compound & space group & method & remark & mean atomic volume [Å^3/atom] & experimental value \\
\hline
Gd2BiO2 & I4/mmm & PET-OMat-S (machine-learned potential) & - & 21 & - \\
GaGeSe & C2/m & r2SCAN+rVV10 & - & 24 & - \\
ordered Hf1.5Zr0.5TiNi & I4mm, #107 & GGA-PBEsol & - & 17 & - \\
thoreaulite (Ta2SnO6) & - & MACE-MPA-0 (machine-learned potential) & - & 13 & Ta2SnO6 (Cc): volume 12.85 Å³/atom (diffraction) \\
VW2GeSi5 & I4mm, #107 & GGA-PBEsol & - & 13 & - \\
NiAu2Zn2 & C2/m, #12 & r²SCAN & - & 15 & - \\
tantalum monoboride & P2_1/m, #11 & GGA-PBEsol & - & 11 & TaB (Cmcm): volume 11.21 Å³/atom (diffraction) \\
Na2LiBiO4 & Fmmm, #69 & r²SCAN & - & 13 & - \\
Sr2Ni3 & Cmce, #64 & GGA-PBEsol & - & 19 & - \\
silver metaborate & C2/c, #15 & PET-OMAD-S (machine-learned potential) & - & 12 & - \\
Rh3Sn4 & P-1, #2 & r²SCAN & - & 20 & - \\
ordered In0.6Al0.1Ga0.3P & Pm, #6 & GFN1-xTB (tight binding) & - & 24 & - \\
Ca2AuP & Cm, #8 & PET-OMat-S (machine-learned potential) & - & 27 & - \\
Ti6Cu4In3Pb3 & Amm2, #38 & r²SCAN & - & 18 & - \\
LaY2In3 & P4/mmm & HSE & - & 28 & - \\
NiMoB & P4/nbm, #125 & PET-OMat-S (machine-learned potential) & - & 11 & - \\
Na10CuAgAs4 & P2/m & PBEsol+D3 & - & 22 & - \\
MgCu2SiTeS3 & Pmn2_1, #31 & HSE & - & 21 & - \\
In3P2As & Cc, #9 & MACE-MPA-0 (machine-learned potential) & - & 28 & - \\
BaPt2CuAu2 & Cccm, #66 & r²SCAN & - & 20 & - \\
Pd8Cd3Ga & P1, #1 & r2SCAN+D3(BJ) & - & 16 & - \\
ordered Sn0.5Ge0.5Se & P2_1/c, #14 & r2SCAN+rVV10 & - & 26 & - \\
Ba2CaMgCd2P2As2 & Cm, #8 & MS0 & - & 26 & - \\
Hf2Au3 & P4/nmm & PET-OMat-S (machine-learned potential) & - & 19 & - \\
MnCoAl & P4/nmm & HSE & doubtful: the cell isn't fully relaxed & 13 & - \\
Nb8Ir & I4/mmm, #139 & PET-OMAD-S (machine-learned potential) & - & 17 & - \\
URhSn & P-62m, #189 & PET-OMat-S (machine-learned potential) & - & 21 & - \\
Zr4SnC2Sb & P-6m2, #187 & GGA-PBEsol & - & 18 & - \\
Co3Ni2 & R-3m, #166 & SevenNet-0 (machine-learned potential) & - & 11 & - \\
Mn2PdPtTe8 & C2/m, #12 & PET-OMat-S (machine-learned potential) & - & 26 & - \\
Sc2Pd2Sn & P4/mbm, #127 & MS0 & - & 19 & - \\
Al2InAs3 & Cmc2_1, #36 & HISS & - & 24 & - \\